In experiments on unstrained RbI (Fm-3m), the electronic permittivity is 2.6 and the refractive index is 1.647 (single crystal, at 589 nm, 298 K). When rubidium iodide (RbI) [Fm-3m, no. 225] (on the lattice of RbBr) is calculated with PBE, the average high-frequency dielectric constant is 3.027, the isotropically averaged refractive index n(λ → ∞) is 1.740 and the optical birefringence (extraordinary minus ordinary) is 0.000.
Measurements on unstrained GaN (zinc blende, F-43m) find an electronic permittivity of 5.35 (single crystal, 300 K). We ran LDA on zinc blende gallium nitride (+2.4% biaxial strain in the (001) plane, other dimensions held) and found that its average high-frequency dielectric constant is 6.236.
When In3ScAl2N6 [P31m, no. 157] (-1.6% uniaxial strain along [11-20]) is calculated with PBE (remark: doubtful), the average high-frequency dielectric constant is 6.468 and the isotropically averaged refractive index n(λ → ∞) is 2.543.
We ran PBEsol on Sr4As2O [I4/mmm, no. 139] (remark: doubtful) and found that its average high-frequency dielectric constant is 8.636.
Experimentally, ZrS2 (P-3m1) has an electronic permittivity of 9.23 (in the basal plane, infrared reflectivity). We ran PBEsol on zirconium disulfide (ZrS2) [P-3m1, no. 164] and found that its average high-frequency dielectric constant is 10.55.
In the lab, CdS (hawleyite, F-43m) at ambient pressure shows a refractive index of 2.5 (at 589 nm). In the lab, CdS (zincblende, F-43m) at ambient pressure shows an electronic permittivity of 5.27. We ran PBE on hawleyite (cadmium sulfide) (at 2 GPa) (remark: doubtful) and found that its average high-frequency dielectric constant is 6.201 and its isotropically averaged refractive index n(λ → ∞) is 2.490.
When SnSi3C4 [P3m1, no. 156] (+3% biaxial strain in the (0001) plane) is calculated with PBE, the average high-frequency dielectric constant is 7.881.
We ran PBEsol on Cd3F2Br4 [I4/mmm, no. 139] and found that its average high-frequency dielectric constant is 3.386 and its softest optical mode frequency at q = 0 (negative if unstable) is -29.67 cm^-1.
As measured, ZnSiN2 (Pna21) has a refractive index of 2.18 (film, at 676.4 nm, in the basal plane, TM guided mode, assumed to be n_y). When zinc silicon nitride (ZnSiN2) [P3m1, no. 156] is calculated with PBEsol (remark: doubtful), the average high-frequency dielectric constant is 6.017 and the isotropically averaged refractive index n(λ → ∞) is 2.453.
We ran PBEsol on lithium bismuthate (LiBiO3) [R-3c, no. 167] (remark: doubtful) and found that its average high-frequency dielectric constant is 6.870 and its isotropically averaged refractive index n(λ → ∞) is 2.621.
When MgZnSe2 [P3m1, no. 156] is calculated with PBE+D3(BJ), the average high-frequency dielectric constant is 5.916 and the isotropically averaged refractive index n(λ → ∞) is 2.432.
We ran PBE on AlBNP [P3m1, no. 156] (-3% biaxial strain in the (0001) plane) (remark: doubtful) and found that its average high-frequency dielectric constant is 7.434 and its isotropically averaged refractive index n(λ → ∞) is 2.727.
When cesium oxide (Cs2O) [R-3m, no. 166] is calculated with PBE (remark: doubtful), the average high-frequency dielectric constant is 4.607.
When Cd2ZnS2Se [Imm2, no. 44] (-2.4% biaxial strain in the (010) plane) is calculated with PBE (remark: doubtful), the average high-frequency dielectric constant is 6.738 and the isotropically averaged refractive index n(λ → ∞) is 2.596.
We ran LDA on YIn2N3 [P-3m1, no. 164] (remark: doubtful) and found that its average high-frequency dielectric constant is 9.415 and its isotropically averaged refractive index n(λ → ∞) is 3.068.
When unstrained AlN (P63mc) is measured, the electronic permittivity is 4.6 and the refractive index is 2.2. We ran PBE on layered hexagonal AlN [P63/mmc] (+2.4% uniaxial strain along [0001]) and found that its average high-frequency dielectric constant is 4.704, its isotropically averaged refractive index n(λ → ∞) is 2.169 and its optical birefringence (extraordinary minus ordinary) is 0.148.
We ran LDA on Al4As3Sb [R3m] (remark: doubtful) and found that its average high-frequency dielectric constant is 10.54 and its isotropically averaged refractive index n(λ → ∞) is 3.246.
Experimentally, unstrained ZnO (P63mc) has a refractive index of 2.008 (298 K). Experimentally, unstrained ZnO (wurtzite, P63mc) has an electronic permittivity of 3.7 (298 K). When wurtzite zinc oxide (+5.4% shear strain between [0001] and [11-20]) is calculated with PBE (remark: doubtful), the average high-frequency dielectric constant is 5.804 and the isotropically averaged refractive index n(λ → ∞) is 2.409.
We ran PBE on Y2ScInN4 [I-4m2, no. 119] (remark: doubtful) and found that its average high-frequency dielectric constant is 10.18 and its isotropically averaged refractive index n(λ → ∞) is 3.190.
We ran PBE on CdZnSeS [Pmm2, no. 25] (remark: doubtful) and found that its average high-frequency dielectric constant is 6.955.
When unstrained PbTe (Fm-3m) is measured, the electronic permittivity is 32.8 and the refractive index is 5.64 (infrared). When rock-salt PbTe [Fm-3m] (+1.5% uniaxial strain along [001], other dimensions held) is calculated with PBE (remark: doubtful), the average high-frequency dielectric constant is 26.39 and the isotropically averaged refractive index n(λ → ∞) is 5.137.
When Na2TaNbO6 [P4/mmm, no. 123] is calculated with PBE, the average high-frequency dielectric constant is 5.691 and the isotropically averaged refractive index n(λ → ∞) is 2.386.
We ran PBE on Pb2AlNbO6 [P4/mmm, no. 123] (remark: doubtful) and found that its average high-frequency dielectric constant is 7.029.
We ran PBE+D3(BJ) on W2SSe3 [P3m1, no. 156] (+1.5% biaxial strain in the (0001) plane) (remark: doubtful) and found that its average high-frequency dielectric constant is 12.91 and its isotropically averaged refractive index n(λ → ∞) is 3.592.
We ran PBEsol on Li4NBr [P-43m, no. 215] (remark: doubtful) and found that its average high-frequency dielectric constant is 5.449 and its isotropically averaged refractive index n(λ → ∞) is 2.334.
When CuI (F-43m) is measured, the electronic permittivity is 4.84. We ran PBE on wurtzite CuI [P63mc] (remark: doubtful) and found that its average high-frequency dielectric constant is 6.180.
In the lab, LiI (Fm-3m) at ambient pressure shows an electronic permittivity of 3.8 (tabulated) and a refractive index of 1.906 (extrapolated to infinite wavelength). When LiI [Fm-3m] (at 2 GPa) is calculated with PBE, the average high-frequency dielectric constant is 4.364, the isotropically averaged refractive index n(λ → ∞) is 2.089 and the optical birefringence (extraordinary minus ordinary) is 0.000.
When Al3PAsSb [P3m1, no. 156] is calculated with PBE (remark: doubtful), the average high-frequency dielectric constant is 10.15.
We ran PBEsol on PdPtCl4 [Pc, no. 7] (remark: doubtful) and found that its average high-frequency dielectric constant is 6.390 and its isotropically averaged refractive index n(λ → ∞) is 2.528.
We ran PBEsol on Mg3CTe [Pm-3m] (-0.8% biaxial strain in the (001) plane) (remark: doubtful) and found that its average high-frequency dielectric constant is 12.03.
As measured, CsCl (Pm-3m) has an electronic permittivity of 2.6 (square of refractive index) and a refractive index of 1.6418 (at 589 nm). When alpha-cesium chloride is calculated with PBEsol, the average high-frequency dielectric constant is 2.984, the isotropically averaged refractive index n(λ → ∞) is 1.728 and the optical birefringence (extraordinary minus ordinary) is 0.000.
When SrTiO3 (perovskite, Pm-3m) at ambient pressure is measured, the electronic permittivity is 5.2. We ran PBEsol on cubic strontium titanate [Pm-3m, no. 221] (at 2 GPa) and found that its average high-frequency dielectric constant is 6.360 and its softest optical mode frequency at q = 0 (negative if unstable) is -59.88 cm^-1.